formula; space group; functional; B_0 [GPa]; measured
NiAs-type RhBi; P6₃/mmc, no. 194; r²SCAN+rVV10; 135; -
tetragonal NaRuO₂F₂; P4̄2₁m, no. 113; r2SCAN; 91; -
rhombohedral Zr₂Nb₄Fe₇; R3̄m, no. 166; r2SCAN; 156; -
TaFeB; Pnma; r2SCAN; 271; -
rhombohedral Sc₂CS; R3̄m, no. 166; r²SCAN+rVV10; 135; -
orthorhombic CuCd₂O₃; Immm, no. 71; r²SCAN+U; 147; -
monoclinic Mn₃Fe₉O₁₆; Pm, no. 6; r²SCAN+U; 174; -
hexagonal ScRhP; P6̄2m, no. 189; r2SCAN; 176; -
orthorhombic HfMnP; Pnma, no. 62; r2SCAN; 177; -
monoclinic Hf₃O₄H₄; P2₁/m, no. 11; r2SCAN; 200; -
monoclinic Ba₃SrMg₄F₁₆; Cm, no. 8; r2SCAN; 65; -
AlBO3; Pna21; r2SCAN; 166; AlBO3 (R-3c): bulk modulus 207.2 GPa (synchrotron powder XRD in a diamond anvil cell at room temperature)
tetragonal TiFe₃Co₄; P4/mmm, no. 123; r2SCAN; 189; -
hexagonal Mn₃Co₂Ge₃; P6₃/mcm, no. 193; r2SCAN; 140; -
monoclinic CrPoI; C2/m, no. 12; r²SCAN+rVV10; 25; -
Fe3GaIr2O9; P63/mcm; r2SCAN; 209; -
triclinic MgPtF₅; P1, no. 1; r2SCAN; 19; -
orthorhombic LiMg₂Fe₃O₄(BO₃)₂; Pbam, no. 55; r²SCAN+U; 158; -
Ba3Ta4TcO15; P4/mbm; r2SCAN; 185; -
tetragonal SrIn₂Bi; P4/mmm, no. 123; r2SCAN; 35; -
cubic TiMn₇Ni₈Sb₈; F4̄3m, no. 216; r2SCAN; 114; -
rhombohedral LiLaCdTeO₆; R3, no. 146; r²SCAN+rVV10; 105; -
triclinic CuFeO(OH)F₂; P1, no. 1; r²SCAN+U+rVV10; 122; -
tetragonal thorium silicate (ThSiO₄); I4₁/amd, no. 141; r2SCAN; 177; -